{"compound": "RhBaAsO6", "space_group": "P312", "method": "LDA+SOC", "calculated band gap [eV]": 0.00}
{"compound": "InGa3SbAs3", "space_group": "Pm", "method": "DFT-HSE06", "calculated band gap [eV]": 0.53}
{"compound": "MoVSi2", "space_group": "P2/m", "method": "DFT-r2SCAN", "calculated band gap [eV]": 0.00}
{"compound": "ZnCdSe2", "space_group": "Pmc21", "method": "DFT-PBEsol", "calculated band gap [eV]": 0.78, "experimental value": "ZnCdSe2 (alloy, F-43m): band gap 2.1 eV (experimental value quoted from Adachi's 2009 compilation)"}
{"compound": "CrZnO3", "space_group": "R-3", "method": "AM05", "calculated band gap [eV]": 0.00}
{"compound": "Mo3WSe4Te4", "space_group": "P3m1", "system": "under +3.38% shear between [1-100] and [11-20]", "method": "revPBE0+SOC", "calculated band gap [eV]": 1.02}
{"compound": "Pt2NbTi3", "space_group": "P4/mmm", "method": "DFT-HSE06", "calculated band gap [eV]": 0.00}
{"compound": "Zn4HgSSe4", "space_group": "R3m", "method": "DFT-HSE06", "calculated band gap [eV]": 1.19}
{"compound": "Zn3NF3", "space_group": "Pm-3m", "method": "TASK", "calculated band gap [eV]": 2.80}
{"compound": "Al3BP3As", "space_group": "Pmm2", "method": "optB88-vdW", "calculated band gap [eV]": 0.87}
{"compound": "Zn2HgCdTe4", "space_group": "P3m1", "method": "DFT-HSE06", "calculated band gap [eV]": 1.11}
{"compound": "NbIrSi", "space_group": "F-43m", "method": "DFT-HSE06", "calculated band gap [eV]": 1.15}
{"compound": "Fr2AsP2", "space_group": "Fmmm", "method": "MN12-SX", "calculated band gap [eV]": 0.59}
{"compound": "wurtzite ZnS", "space_group": "P63mc", "system": "+2.25% uniaxial strain along [1-100]", "method": "DFT-HSE06", "calculated band gap [eV]": 3.21, "experimental value": "unstrained ZnS (2H, P63mc): band gap 3.91 eV (2 K, gap at Gamma)"}
{"compound": "ordered In0.5Al0.5Cl3", "space_group": "C2", "system": "(001) in-plane biaxial strain of +0.5%", "method": "HSE06+D3", "calculated band gap [eV]": 5.27}
{"compound": "ordered Sc0.6Al0.4N", "space_group": "R-3m", "system": "(0001) in-plane biaxial strain of +2%", "method": "SCAN0", "calculated band gap [eV]": 2.57}
{"compound": "ordered W0.5Mo0.5", "space_group": "P21/m", "method": "GAM", "calculated band gap [eV]": 0.00}
{"compound": "potassium phosphide (K3P)", "space_group": "P63/mmc", "method": "DFT-HSE06", "calculated band gap [eV]": 0.83}
{"compound": "gallium(III) phosphide (GaP)", "space_group": "I4/m", "system": "at p = 1 GPa", "method": "DFT-HSE06", "calculated band gap [eV]": 0.00, "experimental value": "GaP (phase not stated) at ambient pressure: band gap 2.2 eV (probably indirect, optical absorption)"}
{"compound": "Cr2V", "space_group": "I4/mmm", "method": "PBEsol+DMFT", "calculated band gap [eV]": 0.00}
{"compound": "AlAuS2", "space_group": "P63/mmc", "method": "PBE0", "calculated band gap [eV]": 3.15}
{"compound": "cadmium diarsenide (CdAs2)", "space_group": "I4122", "system": "at p = 3 GPa", "method": "GLLB-SC", "calculated band gap [eV]": 0.53, "experimental value": "CdAs2 (I4122) at ambient pressure: band gap 1.0 eV (298 K)"}
{"compound": "Rh2Re", "space_group": "Cmcm", "system": "(010) in-plane biaxial strain of -1%", "method": "DFT-PBEsol", "calculated band gap [eV]": 0.00}
{"compound": "zirconium germanate (ZrGeO4)", "space_group": "Cmmm", "system": "(001) in-plane biaxial strain of +1.5%", "method": "DFT-HSE06", "calculated band gap [eV]": 3.08}
{"compound": "strontium telluride (SrTe)", "space_group": "P63/mmc", "method": "TASK", "calculated band gap [eV]": 3.28, "experimental value": "SrTe (Fm-3m): smallest direct gap 3.6 eV (optical spectroscopy)"}
{"compound": "wurtzite gallium(III) nitride", "system": "under +2.25% shear between [1-100] and [11-20]", "method": "r2SCAN-L", "calculated band gap [eV]": 1.89, "experimental value": "unstrained GaN (wurtzite, P63mc): band gap 3.4 eV (optical)"}
{"compound": "NbZrB4", "space_group": "Pmma", "system": "2/2 superlattice", "method": "TM", "calculated band gap [eV]": 0.00}
{"compound": "Mg3Cd2SSe4", "space_group": "R3m", "method": "DFT-r2SCAN", "calculated band gap [eV]": 1.92}
{"compound": "B4AlSb3As2", "space_group": "Imm2", "system": "+2.25% uniaxial strain along [001], other dimensions held", "method": "SCAN+rVV10", "calculated band gap [eV]": 0.00}
{"compound": "InYN2", "space_group": "Pmn21", "method": "DFT-HSE06", "calculated band gap [eV]": 2.12}
{"compound": "BaNi2Si2O7", "space_group": "I4/mmm", "method": "DFT-r2SCAN", "remark": "not the ground state", "calculated band gap [eV]": 1.53}
{"compound": "HfNi2P2", "space_group": "I4/mmm", "method": "HSEsol", "calculated band gap [eV]": 0.00}